{"formula": "IrLi2Mg", "sg": "I4/mmm", "xc": "AM05", "remark": "doubtful: the k-mesh, or the interpolation on it, may be too coarse", "density of states within about 0.2 eV of the Fermi level [states/eV per atom]": 0.479, "mean Fermi velocity [10⁵ m/s]": 4.444}
{"formula": "C7H5NO5", "sg": "P-1", "case": "-0.8% (100) biaxial strain", "xc": "r2SCAN+D3(BJ)", "calculated band gap [eV]": 2.7}
{"formula": "TaRh", "sg": "P4/nmm", "xc": "r2SCAN+rVV10", "density of states within about 0.2 eV of the Fermi level [states/eV per atom]": 0.850}
{"formula": "CrF6Pt", "sg": "P-1", "xc": "PBEsol", "shear modulus (Hill average) [GPa]": 26.31, "Young's modulus (Hill average) [GPa]": 65.43, "highest zone-centre vibration of the computed cell [cm⁻¹]": 562.8, "Poisson's ratio (Hill average)": 0.243, "longitudinal speed of sound in a polycrystal [km/s]": 3.569, "transverse speed of sound in a polycrystal [km/s]": 2.078}
{"formula": "Al3GaInSb5", "sg": "Cm", "case": "+0.8% (001) biaxial strain", "xc": "HSE06", "calculated smallest direct gap [eV]": 1.294}
{"formula": "BrCsGeI2", "sg": "Pmmm", "xc": "PET-MAD-S 1.6 (machine-learned potential)", "bulk modulus [GPa]": 19}
{"formula": "Cs2ScSe4Y", "sg": "P-3m1", "case": "fixed Cs2YScS4 cell", "xc": "HSE06", "elastic constant C33 [GPa]": 120.0, "elastic constant C44 [GPa]": 39.15, "Poisson's ratio (Hill average)": 0.289, "longitudinal speed of sound in a polycrystal [km/s]": 4.402, "transverse speed of sound in a polycrystal [km/s]": 2.397, "elastic Debye temperature [K]": 264.1}
{"formula": "SiZr2", "sg": "P6_3/mmc", "xc": "r2SCAN+D3(BJ)", "volume [Å³ per atom]": 19, "experimental value": "SiZr2 (I4/mcm): volume = 19.29 Å³/atom (diffraction)"}
{"formula": "Sr6FeCoC8", "sg": "P-1", "case": "on the lattice of Ba6FeCoC8", "xc": "PBEsol", "density of states within about 0.4 eV of the Fermi level [states/eV per atom]": 0.473, "spin polarisation near the Fermi level [%]": -29.14, "largest spin moment on one atom [μB]": 1.195}
{"formula": "Ge3N4O2Si", "sg": "P1", "case": "ε_biax = +4.5% in the (001) plane, all other strains zero", "xc": "r2SCAN", "calculated smallest direct gap [eV]": 2.949}
{"formula": "Bi3SbTe6", "sg": "R-3m", "case": "ordered R-3m structure with 0% unlike-atom pairs", "xc": "r2SCAN+rVV10", "energy relative to the R3m order [meV/atom]": -0.606}
{"formula": "BiLi9Sb2", "sg": "Immm", "case": "+1.5% (001) biaxial strain", "xc": "HSE06", "longest distance from Li to its first shell of neighbours [Å]": 3.419, "strain normal to the (001) plane [%]": -0.240}
{"formula": "CoGa2La", "sg": "Cmcm", "xc": "PBEsol", "volume [Å³ per atom]": 19}
{"formula": "W5Ge3", "sg": "I4/mcm", "case": "-3% biaxial strain in the (001) plane, other dimensions held", "xc": "r2SCAN", "density of states within about 0.4 eV of the Fermi level [states/eV per atom]": 0.562, "energy relative to the unstrained cell [meV/atom]": 59.75, "mean in-plane stress, positive in tension [GPa]": -22.41}
{"formula": "Ge5Mg2O8Zn", "sg": "P4mm", "case": "1 GPa", "xc": "HSE06", "calculated smallest direct gap [eV]": 1.932, "median energy of the optical transitions [eV]": 6.823}
{"formula": "CdHg3Te4", "sg": "I-42m", "case": "+2% biaxial strain in the (100) plane", "xc": "r2SCAN", "energy relative to the unstrained cell [meV/atom]": 3.028, "mean in-plane stress, positive in tension [GPa]": 0.693}
{"formula": "Co3GaSe8V", "sg": "R3m", "xc": "PBEsol", "formation energy [eV per atom]": -0.5}
{"formula": "C7H10O5", "sg": "P1", "case": "2 GPa", "xc": "TASK", "calculated band gap [eV]": 5.8}
{"formula": "N4RuTi2V", "sg": "P-6m2", "xc": "PBEsol", "density of states within about 0.2 eV of the Fermi level [states/eV per atom]": 0.316}
{"formula": "Cu4MnZn5", "sg": "P4/mmm", "xc": "PET-OMat-S (machine-learned potential)", "remark": "without LO-TO splitting", "highest zone-center phonon frequency [cm⁻¹]": 236}
{"formula": "SrB6", "sg": "Pm-3m", "xc": "r2SCAN", "lattice constant a [Å]": 4.191, "density [g/cm³]": 3.441, "mean distance to the nearest neighbour [Å]": 1.901, "shortest distance from B to its first shell of neighbours [Å]": 1.703, "longest distance from B to its first shell of neighbours [Å]": 1.759, "experimental value": "a = 4.198 Å (cubic), density = 3.44 g/cm³ (cubic)"}
{"formula": "CrO6RbTe", "sg": "P312", "case": "5 GPa", "xc": "M06-2X", "net magnetic moment [μB per atom]": 0.1}
{"formula": "Al3CoIr2", "sg": "P4/mmm", "xc": "r2SCAN", "net magnetic moment [μB per atom]": 0.1}
{"formula": "Xe", "sg": "P6_3/mmc", "case": "4.5 GPa", "xc": "r2SCAN+D3(BJ)", "volume [Å³ per atom]": 41}
{"formula": "Al3Fe2RhTa3", "sg": "P-62m", "xc": "HSE06", "density of states within about 0.2 eV of the Fermi level [states/eV per atom]": 0.265}
{"formula": "AgAlCuNi", "sg": "Pmmm", "xc": "r2SCAN", "formation energy [eV per atom]": -0.1}
{"formula": "Co3CuAl3", "sg": "R3m", "case": "+3% uniaxial strain along [0001]", "xc": "EAM (force field)", "remark": "doubtful: it relaxed to a cell whose proportions differ from the given one's by over 8%", "energy relative to the unstrained cell [meV/atom]": 4.712, "uniaxial stress, positive in tension [GPa]": 3.566}
{"formula": "CuAu-ordered CuGaS2", "xc": "r2SCAN", "formation energy [eV per atom]": -0.7}
{"formula": "CoO2Pt delafossite", "case": "uniaxially strained by -3% along [1-100], zero transverse strain", "xc": "r2SCAN", "remark": "doubtful", "energy relative to the unstrained cell [meV/atom]": 11.69}
{"formula": "Al4IrNi2Pt", "sg": "I4mm", "case": "-1.5% [110] uniaxial strain", "xc": "HSE12s+SOC", "density of states within about 0.2 eV of the Fermi level [states/eV per atom]": 0.285}
{"formula": "CdGa4P4S", "sg": "R3m", "case": "+1.5% (10-10) biaxial strain", "xc": "PET-OMAD-S (machine-learned potential)", "volume [Å³ per atom]": 21}
{"formula": "Al2In6O", "sg": "Fm-3m", "xc": "PBEsol", "density [g/cm³]": 6.308, "mean distance to the nearest neighbour [Å]": 2.552, "lattice constant a [Å]": 9.280, "mean distance from the In site to its first shell of neighbours [Å]": 2.344}